Within SevenNet-0 (machine-learned potential), S₄SiZr (space group I4₁/amd, tetragonal) is found to have a C44 of 31.85 GPa, a Poisson's ratio from the Hill-averaged bulk and shear moduli of 0.341, a longitudinal sound speed in the polycrystalline material of 5.845 km s⁻¹, a S-wave velocity of the polycrystalline material of 2.870 km s⁻¹ and a Debye temperature (elastic) of 343.9 K.
Within r2SCAN meta-GGA, Cr5W4 (space group P-3m1) (on the lattice of V5W4) is found to have a mean NN distance of 2.625 Å and a Cr-site bond length averaged over the 8 nearest neighbours of 2.649 Å.
CaCdSr₄ (space group P4/mmm, tetragonal) was studied in r2SCAN meta-GGA, where its C33 equals 19.64 GPa, its C44 equals 10.92 GPa, its Poisson's ratio from the Hill-averaged bulk and shear moduli equals 0.285, its longitudinal sound speed in the polycrystalline material equals 2.946 km s⁻¹, its S-wave velocity of the polycrystalline material equals 1.614 km s⁻¹ and its Debye temperature (elastic) equals 149.3 K.
Ge₄HfNi₄Zr₂ (space group Immm, orthorhombic) was studied in r2SCAN meta-GGA, where its cell parameter a equals 3.913 Å, its b-axis lattice constant equals 6.477 Å, its lattice parameter c equals 12.92 Å, its density equals 8.988 g/cc, its mean NN distance equals 2.493 Å and its shortest Hf–X distance (X in the first shell) equals 2.749 Å.
HfO₃Zn (space group R3̄, rhombohedral) (under 6 GPa) was studied in SevenNet-l3i5 (machine-learned potential), where its average volume per atom equals 11 Å3/atom.
Within DFT (PBEsol), zinc-blende ZnTe is found to have an average volume per atom of 28 Å3/atom. Experiment gives it a volume of 28.08 Å³/atom (diffraction).
Within EAM (force field), Ag₈Pb (space group I4/mmm, tetragonal) is found to have a Hill shear modulus of 18.23 GPa, a polycrystalline Young's modulus (Hill) of 51.05 GPa, a C11 of 116.2 GPa, a C12 of 59.72 GPa, a C13 of 80.07 GPa and a C33 of 96.89 GPa.
Au3VS3Te (space group R3m) was studied in DFT-LDA, where its formation energy from the elements equals -0.3 eV per atom.
Within optB88-vdW, Bi₂GeS₄ (space group I4̄m2, tetragonal) (remark: doubtful: it includes the strain energy of another functional's geometry) is found to have a formation energy from the elements of -0.3 eV per atom.
Within PET-MAD-S 1.6 (machine-learned potential), CdHg₂S₂Se (space group Cmc2₁, orthorhombic) is found to have an average volume per atom of 27 Å3/atom.
AgH₄C₂N₃Se₂ (space group P2₁/c, monoclinic) was studied in r²SCAN+D3(BJ), where its average volume per atom equals 14 Å3/atom.
Ag2Zn5Al (space group Pbam) (+1% biaxial strain in the (010) plane) was studied in DFT (PBEsol) (remark: doubtful), where its E_strain equals 0.926 meV per atom.
Within r²SCAN+rVV10, CGe₃Nb₂Si₂ (space group Cmm2, orthorhombic) is found to have an average DOS within approximately ±0.2 eV of the Fermi level of 0.541 states/eV per atom.
Within DFT (PBEsol), Hg₂P₄Sr₃ (space group C2/m, monoclinic) (+2% (010) biaxial strain) is found to have an E_strain of 5.807 meV per atom and an average in-plane stress (tensile positive) of 1.950 GPa.
Within PBEsol+DMFT, Co₃Ni₄ (space group R3, rhombohedral) (applied [11̄00]–[0001] shear of +1.5%) is found to have a largest long-lived d-shell local moment in the paramagnetic state of 0.987 Bohr magnetons, a max. d-shell μ_inst of 1.665 Bohr magnetons and an effective mass enhancement of 2.380.
CaCl₆CsSb (space group P312, trigonal) (-0.5% (0001) biaxial strain) was studied in HSE06 hybrid DFT, where its threshold energy for strong absorption (10 per micrometer) equals 4.492 eV, its reflectivity R(λ = 589 nm) equals 7.691 %, its RI at 589 nm equals 1.768, its extinction coefficient at 589 nm equals 0.000, its RI at 193 nm equals 2.402 and its extinction coefficient at 193 nm equals 0.519.